Computed values

When the (011) surface of TlTeSe2 (space group P-1) is calculated with r²SCAN+rVV10, the surface energy per unit area is 0.21 J/m^2.

We ran DFT (r2SCAN) on Pa2Pb2O7 (space group Cmmm) (gap: HSE06, wavelength: 589, thickness: 500) and found that its calculated Kane parameter Ep for the transition across the lowest direct bandgap is 0.00 eV.

We ran DFT (r2SCAN) on the CrSi2-type tantalum digermanide (11-21) surface and found that its surface energy per unit area is 1.47 J/m^2.

We ran r²SCAN+rVV10 on ZnMgTeSe (space group R3m) and found that its largest eigenvalue of κ_lat (r2SCAN, phonon BTE, T = 300 K) is 7.67 W/mK.

When Ti8C4N3 (space group C2/m) is calculated with DFT (r2SCAN), the magnetization M is 0.00 μ_B/atom.

We ran r²SCAN+D4 with the gap of HSE06, with independent particles on 1T-zirconium diselenide and found that its film k at 193 nm is 2.21 and its optical constant n of the film at a wavelength of 193 nm is 2.02.

We ran AMSET without the carriers' screening of phonons (r²SCAN's bands fitted to HSE06's, with spin-orbit coupling) on Al2Te2Se (space group Imm2) and found that its AMSET electron drift mobility at T = 600 K is 30 cm2/V·s, its maximum n-type power factor at 600 K (AMSET) is 30.1 μW/(cm K²), its AMSET thermopower at n = 10¹⁹ cm⁻³ and T = 600 K is -413 uV/K, its ZT at optimal n-type doping (T = 600 K, assumed κL) is 0.73, its AMSET electron mobility along the second-best axis at 600 K is 36 cm2/V·s and its polar optical phonon scattering rate of electrons in the pure crystal at 600 K is 106.5 per ps.

We ran DFT (r2SCAN) on the (110) surface of CaPdGe2 (space group Cmcm) and found that its surface energy per unit area is 0.85 J/m^2.

When YHf2B6 (space group P6/mmm) is calculated with r²SCAN, for the best-conducting or the mean polarisation (remark: above a zero of ε1 at 1.26 eV that is too damped to count), the Epl of the lowest plasmon mode (best-conducting or average polarization) is 20.58 eV.

When the (110) surface of LaRh3P (space group P4mm) is calculated with DFT (r2SCAN), the electron work function is 3.91 eV.

We ran DFT (r2SCAN) on RuTaP (space group Pnma) and found that its spectral bandwidth of optical hyperbolicity is 0.00 eV, its CIELAB chroma C*ab is 2, its CIELAB lightness is 79, its colour coordinate a* is 1, its colour coordinate b* is 1 and its principal plasma energy ratio ħω_p,mid/ħω_p,max is 1.

We ran r²SCAN's bands fitted to HSE06's (with spin-orbit coupling) on Rb2GeS3 (space group C2/m) (temperature: 600, bands: hse06, carriers: holes, doping: 19) and found that its HSE06+SOC band gap of the bands used is 3.44 eV.

In experiments on CaAl2O4 (P21/c), the volume is 12.76 Å³/atom (diffraction). When CaAl2O4 (space group P21) is calculated with HSEsol, the atomic volume is 12.5 A^3/atom.

We ran hybrid DFT (HSE06) on Mo2GaLiO8 (space group P-1) and found that its κph(300 K) along a from HSE06 Boltzmann transport calculations is 1.43 W/mK, its lattice contribution to the thermal conductivity along b at 300 K (Boltzmann transport, HSE06 hybrid functional) is 1.34 W/mK, its lattice thermal conductivity along the c axis at 300 K (BTE, HSE06) is 1.18 W/mK, its thermal-conductivity-weighted median phonon mean free path at 300 K from HSE06 BTE calculations is 3.9 nm, its mean phonon thermal conductivity κph at 300 K for isotopically pure material (Boltzmann transport, HSE06) is 1.30 W/mK and its proportion of heat-carrying phonon scattering due to 4-phonon interactions at 300 K (Peierls-Boltzmann equation, HSE06 hybrid functional) is 24.3 %.

When Mn2Ra2Sb2O (space group P63/mmc) is calculated with Meep, on r²SCAN+rVV10 with the gap of HSE06, the polarization extinction ratio (PER) of the wire grid at 365 nm is 22.8 dB and the transmittance of the wire-grid polariser at a wavelength of 365 nm is 67 %.

We ran DFT (r2SCAN) on ordered Mg0.5Cd0.5O (space group Pna21) (temperature: 300) and found that its largest eigenvalue of κ_lat (r2SCAN, phonon BTE, T = 300 K) is 12.00 W/mK, its isotope-pure κph at T = 300 K, averaged over directions (BTE, r2SCAN) is 11.69 W/mK, its Γ_4ph/Γ_total of heat-carrying phonons at 300 K (r2SCAN, BTE) is 9.2 %, its phonon mean free path at which the normalized cumulative κL reaches 0.5 (BTE with r2SCAN, T = 300 K) is 108.3 nm, its a-axis lattice thermal conductivity at 300 K (r2SCAN, phonon BTE) is 10.12 W/mK and its phonon thermal conductivity along b at 300 K from r²SCAN Boltzmann transport calculations is 11.45 W/mK.